DFT results

According to SevenNet-l3i5 (machine-learned potential), Ge2 La1 Pt1 in Cmcm, no. 63 (+1.2% uniaxial strain parallel to [010]) has a volume of 22 Å³/atom. According to r2SCAN meta-GGA, Mo6 Nb1 Ta1 Ti1 in P312, no. 149 ((0001) in-plane biaxial strain of +1.5%) has a volume of 16 Å³/atom. According to PET-OMat-S (machine-learned potential), Ga1 In2 Zr3 in P4/mmm, no. 123 (-1.5% uniaxial strain parallel to [100]) has a volume of 21 Å³/atom. At the HSE06+D3(BJ) level, S6 Sn2 Ta1 in R-3, no. 148 shows a volume of 21 Å³/atom. According to DFT (PBEsol), Mg1 O2 Zn1 in Cm, no. 8 ((001) in-plane biaxial strain of -0.8%) has a volume of 12 Å³/atom. At the r2SCAN+D3(BJ) level, C16H8N2 in P-1, no. 2 (at p = 4 GPa) shows a volume of 9 Å³/atom. Measurements on C16H8N2 (P-1) at ambient pressure find a volume of 10.38 Å³/atom (103 K, diffraction). At the GFN1-xTB (tight binding) level, fcc titanium shows a volume of 18 Å³/atom. Experiment gives Ti (P63/mmc) a volume of 17.66 Å³/atom (diffraction). At the DFT (PBEsol) level, Al3 As1 In1 Sb3 in R3m, no. 160 shows a volume of 29 Å³/atom. At the DFT (PBEsol) level, Mg2CuInS4 in I-42m shows a volume of 22 Å³/atom. At the r2SCAN meta-GGA level, Hf1 Ti2 Zn3 in P4/mmm, no. 123 shows a volume of 16 Å³/atom. At the AM05 level, Ga1 I4 Na3 in I4/mmm, no. 139 (+1.5% uniaxial strain parallel to [110]) shows a volume of 35 Å³/atom. According to r2SCAN meta-GGA, Ag9 Cu1 in C2/m, no. 12 (+1% uniaxial strain parallel to [001]) has a volume of 17 Å³/atom. According to rVV10, litharge (lead monoxide) (-1% uniaxial strain parallel to [110]) has a volume of 21 Å³/atom. As measured, unstrained PbO (P4/nmm) has a volume of 19.83 Å³/atom (295 K, diffraction). According to r2SCAN meta-GGA, gamma''-NbNi3 in I4/mmm (-2% uniaxial strain along [001]) has a volume of 12 Å³/atom. When unstrained NbNi3 (I4/mmm) is measured, the volume is 12.14 Å³/atom (diffraction). At the SCAN+rVV10 level, Al5 Co1 in P-62m, no. 189 shows a volume of 14 Å³/atom. At the DFT (PBEsol) level, Cd1 Pb1 Se2 in Pmc21, no. 26 shows a volume of 32 Å³/atom. According to r2SCAN meta-GGA, Al1 Cd1 F5 in Immm, no. 71 has a volume of 13 Å³/atom. At the r2SCAN+D3(BJ) level, hexachlorobenzene (C6Cl6) in P21/c, no. 14 ((100) in-plane biaxial strain of +0.5%) shows a volume of 18 Å³/atom. According to r2SCAN+D3(BJ), Ge2 H6 O2 S1 in Cmcm, no. 63 (-0.75% uniaxial strain parallel to [010]) has a volume of 14 Å³/atom. At the DFT (PBEsol) level, Al1 Mn3 Ta2 in P4/mmm, no. 123 ((110) in-plane biaxial strain of -3.6%) shows a volume of 13 Å³/atom. According to PET-OMat-S (machine-learned potential), In2 Mg1 S3 in P-3m1, no. 164 has a volume of 21 Å³/atom. At the DFT (PBEsol) level, CdNbPt2 in P4/mmm shows a volume of 16 Å³/atom. According to DFT (PBEsol), Al2 Ba1 O8 Zr2 in P-3, no. 147 has a volume of 18 Å³/atom. At the DFT (PBEsol) level, PtPd3Te2Se6 in P1 shows a volume of 21 Å³/atom. According to WC, Al1 Cr1 F6 in P4/mmm, no. 123 (FM configuration) has a volume of 13 Å³/atom. According to EAM (force field), Mo1 Ta3 W2 in Cmmm, no. 65 ((100) in-plane biaxial strain of +0.5%) has a volume of 17 Å³/atom. According to r2SCAN meta-GGA, Ag1 Mn2 Sb1 Te4 in I-42m, no. 121 (remark: not the ground state) has a volume of 34 Å³/atom. At the r2SCAN+rVV10 level, scandium monoselenide (ScSe) in P63/mmc, no. 194 shows a volume of 21 Å³/atom. Experimentally, ScSe (Fm-3m) has a volume of 20.09 Å³/atom (diffraction). According to PET-MAD-S 1.6+D3(BJ) (machine-learned potential), C6H11NO2 in P-1, no. 2 (+1.5% uniaxial strain parallel to [010]) has a volume of 8 Å³/atom. Measurements on unstrained C6H11NO2 (P-1) find a volume of 8.07 Å³/atom (293 K, diffraction). According to PET-OMat-S (machine-learned potential), Cu2 Ga4 V1 Zr1 in P4mm, no. 99 has a volume of 16 Å³/atom. At the PET-OMAD-S (machine-learned potential) level, alpha-NiS in P63/mmc shows a volume of 13 Å³/atom. Measurements on it find a volume of 13.60 Å³/atom (diffraction). At the DFT (PBEsol) level, Al1 Co6 Sn5 in Cmmm, no. 65 ((010) in-plane biaxial strain of +1.2%) shows a volume of 14 Å³/atom.